First-principles data

According to PBEsol, ordered Ga0.2Al0.8N (No. 82) has an elastic constant C33 of 283.5 GPa, an elastic constant C44 of 172.1 GPa, a Poisson's ratio (Hill average) of 0.255, a Vickers hardness (empirical estimate) of 17.48 GPa, a longitudinal speed of sound in a polycrystal of 9.553 km/s and a transverse speed of sound in a polycrystal of 5.476 km/s.
According to PET-OMAD-S (machine-learned potential), monoclinic wolframite ScNbO4 (remark: without LO-TO splitting) has a highest zone-center phonon frequency of 794 cm-1.
According to LDA (VWN), ordered Hf0.5Zr0.5SeTe (No. 156) has a density of states within about 0.2 eV of the Fermi level of 0.213 states/eV per atom.
According to PET-MAD-S 1.6 (machine-learned potential), CaAlF6 (No. 225) has a bulk modulus of 64 GPa.
At the DD-PBE0 level, ordered Ba0.25Sr0.5Ca0.25O (No. 123) shows a calculated band gap of 4.80 eV.
According to TM, K2ZrRuO6 (No. 225) (remark: doubtful: a missing or small moment may come from starting with too little spin, or none) has a density of states within about 0.2 eV of the Fermi level of 0.515 states/eV per atom.
At the vdW-DF3-opt1 level, BaMg4Ga2Sn (No. 123) shows a density of states within about 0.2 eV of the Fermi level of 0.345 states/eV per atom.
According to r²SCAN, GaBP2 (P3m1) (-3% biaxial strain in the (0001) plane) (remark: doubtful: the gap is so narrow that the bands may be crossed or inverted) has a calculated smallest direct gap of 0.970 eV.
According to PBEsol, Mn5Sn (No. 65) (using the Mn5Ge cell parameters) (remark: without LO-TO splitting) has a highest zone-center phonon frequency of 352 cm-1.
At the r²SCAN level, Y2In (P63/mmc) (+2.4% uniaxial strain along [1-100]) shows a volume of 28.6 Å³/atom. When unstrained Y2In (P63/mmc) is measured, the volume is 28.26 Å³/atom (diffraction).
According to PBEsol, Ba3La2Y2O9 (No. 146) has a formation energy of -3.19 eV/atom.
At the CHGNet 0.3.0 (machine-learned potential) level, SrAlO3 (No. 221) ([110], [001] shear strain component = +3%) shows a lowest optical phonon at the zone centre (negative if imaginary) of 138.8 cm⁻¹.
At the HSE06 level, TaRhCoZn (No. 119) (pressure: 20 GPa) (remark: without LO-TO splitting) shows a highest zone-center phonon frequency of 270 cm-1.
According to PBEsol, marshite (CuI) has a Poisson's ratio (Hill average) of 0.352, a longitudinal speed of sound in a polycrystal of 3.479 km/s, a transverse speed of sound in a polycrystal of 1.662 km/s and an elastic Debye temperature of 187.5 K. Experiment gives it a longitudinal speed of sound of 2.797 km/s (zincblende, single crystal, 300 K, Hill average of single-crystal constants, ultrasonic pulse) and a Debye temperature of 165 K (from elastic constants, from the elastic constants measured by Hanson et al.).
According to PET-MAD-S 1.6 (machine-learned potential), ordered In0.25Ga0.5Al0.25Sb (No. 82) (remark: without LO-TO splitting) has a highest zone-center phonon frequency of 299 cm-1.
At the r²SCAN level, NaCl-type GaTe (-1% [111] uniaxial strain) shows a lowest optical phonon at the zone centre (negative if imaginary) of 70.64 cm⁻¹.